Simulation summary

AM05 gives Sc(Nb) in B1 NbC (1-in-16 replacement) (remark: doubtful: it includes the strain energy of another functional's geometry) an energy of substitution of -0.58 eV.

vdW-DF gives Lu(Y) in SrY2O4 (space group Fd-3m) (1-in-8 replacement) a calculated largest gap near EF of 3.918 eV and a calculated electronic gap between occupied and empty levels of 3.918 eV. Experiment gives undoped SrY2O4 (Pnma) a band gap of 6.1 eV (vacuum-ultraviolet reflectance).

GW (G0W0@HSE06) gives wurtz-kesterite Ag2FeSiS4 a calculated largest gap near EF of 2.620 eV and a calculated electronic gap between occupied and empty levels of 2.620 eV.

GGA-PBEsol predicts that a neutral Nb-on-Ni antisite in NbCo4Ni (space group F-43m) (24-atom cell, from the pure elements) has an E_f of -0.79 eV.